ordered SnS₁.₂₅Se₀.₇₅ in Cm by LDA -> computed smallest direct gap 0.372 eV; vs expt.: SnS1.25Se0.75 (alloy, P-3m1): optical gap 1.71 eV (300 K, piezoreflectance)
TiTaO₄ in I4̄m2, -2% uniaxial deformation along [100] by PBE -> volume 12.7 Å³/atom
GaBN₂ in Pmm2, external pressure of 3 GPa by GW (G0W0@PBE) -> computed band gap 3.60 eV
NbN in Fm-3m by PBEsol -> elastic constant C44 86.38 GPa, Poisson's ratio (Hill average) 0.309, longitudinal speed of sound in a polycrystal 7.932 km/s, transverse speed of sound in a polycrystal 4.170 km/s, elastic Debye temperature 635.2 K; vs expt.: C44 117 GPa (295 K, neutron scattering), Poisson's ratio 0.26 (sound velocity), Debye temperature 363 K (calorimetric, heat capacity); NbN (hexagonal epsilon-NbN, P63/mmc): longitudinal speed of sound 8.77 km/s (ceramic, 300 K, ultrasonic interferometry), transverse speed of sound 4.91 km/s (ceramic, 300 K, ultrasonic interferometry)
RuW₇ in Im3̄m by PBEsol -> density of states within about 0.2 eV of the Fermi level 0.689 states/eV per atom
ordered Mg₀.₁₂₅Cd₀.₈₇₅Se₀.₃₇₅Te₀.₆₂₅ in Cm by PBE -> volume 33.5 Å³/atom
AgPb3 in P63/mmc by MACE-MPA-0 (machine-learned potential) -> volume 28.4 Å³/atom
NaCl-type indium monoarsenide by LDA -> density of states within about 0.2 eV of the Fermi level 0.549 states/eV per atom, mean Fermi velocity 8.723 10⁵ m/s, shear modulus (Hill average) 33.46 GPa, Young's modulus (Hill average) 87.58 GPa, elastic constant C11 167.5 GPa, elastic constant C12 30.73 GPa; vs expt.: InAs (F-43m): shear modulus 28 GPa, Young's modulus 76 GPa (polycrystal)